MoNW in R3m, no. 160 by r2SCAN => electrical resistivity at 300 K 34.8 μΩ·cm
rhenium in Fm-3m, no. 225 by PBEsol => electrical resistivity at 300 K 10.8 μΩ·cm; vs experiment: Re (P63/mmc): resistivity 19.2 μΩ cm
BaSi4 in I4/mmm, on the lattice of BaAl4 by LDA (remark: doubtful) => N(E) within ~0.2 eV of EF 0.373 states/eV per atom
HfN2V in R3m, no. 160 by PET-OMat-S (machine-learned potential) => average volume per atom 12.9 A^3/atom
AgCo2W in P4/mmm, no. 123, keeping the TaCo2Ag lattice by PBEsol => N(E) within ~0.2 eV of EF 1.341 states/eV per atom, ⟨vF⟩ 2.108 10⁵ m/s, largest on-site spin moment 0.000 μB
AlB2-type scandium diboride, biaxially strained by -0.8% in the (10-10) plane by PBEsol => electrical resistivity at 300 K 7.5 μΩ·cm; vs experiment: unstrained ScB2 (P6/mmm): resistivity 55 μΩ cm
AlAsBN in R3m, no. 160 by r2SCAN => hole conductivity effective mass (directional harmonic mean) 0.297 mₑ
HT-lithium cobalt oxide, biaxially strained by -2% in the (10-10) plane by PBEsol (remark: without LO-TO splitting) => highest-frequency Γ mode without LO–TO splitting 602 cm⁻¹; vs experiment: unstrained LiCoO2 (R-3m): highest zone-centre phonon 594 cm⁻¹ (powder, Raman mapping)